Simulation summary

Ga2B5N6P (space group R3m, no. 160) by PET-MAD-S 1.6 (machine-learned potential) => shear modulus (VRH average) 154.5 GPa, polycrystalline Young's modulus (Hill) 386.5 GPa, C11 423.2 GPa, C12 166.1 GPa, C13 122.8 GPa, C33 694.1 GPa
rock-salt InP (space group Fm-3m, no. 225), uniaxial [111] strain of -0.75% by DFT (PBEsol) => computed energy gap 0.0 eV [measured: unstrained InP (zinc blende, F-43m): band gap = 1.34 eV (300 K)]
half-Heusler LiAlSn by AM05 => shear modulus (VRH average) 34.41 GPa, polycrystalline Young's modulus (Hill) 82.81 GPa, C11 80.97 GPa, C12 29.26 GPa, C44 41.67 GPa, ν (Hill average) 0.203
LiHg2TlSe2S2 (space group C2) by hybrid DFT (HSE06) => computed energy gap 1.1 eV
GeTeI (space group P-1) by rVV10 (remark: doubtful: it relaxed to a cell whose proportions differ from the given one's by over 8%) => volume 37 Å3/atom
Ba2Sr2SbBr5 (space group Immm) by PET-OMat-S+D3(BJ) (machine-learned potential) => volume 38 Å3/atom
AlNbPt2 (space group P4/mmm, no. 123) by DFT (r2SCAN) => frequency of the lowest Γ-point optical mode (negative values denote imaginary frequencies) 86.54 1/cm
Zr2TiVN4 (space group I4/mmm), on the lattice of Zr2TiNbN4 by DFT (PBEsol) => magnetization M 0.2 Bohr magnetons per atom
In2O3 (space group R3m) by TM => enthalpy of formation -1.6 eV atom⁻¹ [measured: In2O3 (Ia-3): formation enthalpy = -930.9 kJ/mol (298 K)]
Ba2ScO3Cl (space group P4/nmm) by DFT (r2SCAN) => density 5.095 g cm⁻³, average nearest-neighbor distance 2.380 Å, lattice constant a 4.201 Å, unit-cell parameter c 14.89 Å, mean first-shell distance at the Ba site 2.699 Å
Y4CS2 (space group Cmmm, no. 65) by SevenNet-l3i5 (machine-learned potential) => shear modulus (VRH average) 31.13 GPa, polycrystalline Young's modulus (Hill) 76.39 GPa, ν (Hill average) 0.227, longitudinal sound velocity v_l (polycrystalline) 4.496 km/s, transverse wave speed c_T in a polycrystalline solid 2.672 km/s, θ_D from the mean sound velocity 307.5 K
CaPtMnSi2 (space group I-4m2, no. 119) by DFT (r2SCAN) => volume 17 Å3/atom
La3ScS6 (space group P3m1, no. 156) by DFT (PBEsol) => volume 24 Å3/atom
Ga2AlN3 (space group I-4m2, no. 119), uniaxial [110] strain of -0.8% by WC => computed minimum vertical band gap 2.433 eV [measured: Ga2AlN3 (alloy, P63mc): band gap = 4.09 eV (film, photoluminescence peak)]
Ti2PdTe3Se3 (space group R3, no. 146) by rVV10 => C44 8.41 GPa, ν (Hill average) 0.319, longitudinal sound velocity v_l (polycrystalline) 2.927 km/s, transverse wave speed c_T in a polycrystalline solid 1.508 km/s, θ_D from the mean sound velocity 170.8 K
IrSiTe (space group P21/c, no. 14) by GAM (remark: doubtful) => reciprocal of the direction-averaged inverse hole effective mass 0.354 m0
Hf2ZrS6 (space group Cm, no. 8), uniaxial [100] strain of +1% by PET-OMAD-S (machine-learned potential) => volume 22 Å3/atom
BaPtP (space group P-6m2) by WC => N(E) within ~0.2 eV of E_F 0.623 states/eV per atom, average Fermi velocity 4.666 10⁵ m/s, Drude plasma energy ħω_p averaged over directions 4.567 eV, basal-plane Drude plasma energy ħω_p 5.517 eV, c-axis unscreened plasma energy 1.304 eV, product of resistivity and electron mean free path, averaged over directions 16.15 10⁻¹⁶ Ω m²
Pb2BO3Br (space group P321, no. 150) by SevenNet-0 (machine-learned potential) => enthalpy of formation -1.7 eV atom⁻¹
LaInSe2 (space group Pmn21, no. 31) by DFT (r2SCAN) (remark: without LO-TO splitting) => ω_max(Γ) 200 1/cm
Ag8TeSe3 (space group P1, no. 1) by DFT (PBEsol) => enthalpy of formation 0.0 eV atom⁻¹
CaCdBi (space group I4/mmm) by HSE12+SOC => computed energy gap 0.0 eV
La2YCu3O6 (space group C2/m, no. 12) by DFT (r2SCAN) => volume 17 Å3/atom
TiGeSi (space group Imm2) by DFT (r2SCAN) => volume 15 Å3/atom
SrPtGe3 (space group I4mm, no. 107) by PET-OMat-S (machine-learned potential) => volume 21 Å3/atom
HfRuBr6 (space group P-31m) by r2SCAN+D3(BJ) => maximum phonon frequency at Γ (simulation cell) 248.8 1/cm
ZrS2 (space group R-3m, no. 166), biaxial ε_∥ = -1.5%, (0001) plane by MACE-MPA-0+D3(BJ) (machine-learned potential) => volume 22 Å3/atom
InGaS2 (space group Pmn21), -2.4% uniaxial strain along [010] by PET-OMat-S (machine-learned potential) (remark: doubtful: it relaxed to a cell whose proportions differ from the given one's by over 8%) => elastic strain energy 1.847 meV atom⁻¹, tension-positive uniaxial stress -0.891 GPa
W2MoGeC4 (space group P3m1), +0.5% biaxial strain in the (11-20) plane by DFT (PBEsol) => computed energy gap 0.0 eV
Y5Co4Cu (space group P4/mmm) by hybrid DFT (HSE06) => magnetization M 0.2 Bohr magnetons per atom
Ag3SiF7 (space group Cm, no. 8), biaxial ε_∥ = +1.5%, (100) plane by DFT (PBEsol) => frequency of the lowest Γ-point optical mode (negative values denote imaginary frequencies) 27.91 1/cm
WSTe (space group R3m, no. 160), biaxial ε_∥ = -0.5%, (0001) plane by rev-vdW-DF2 => computed energy gap 0.6 eV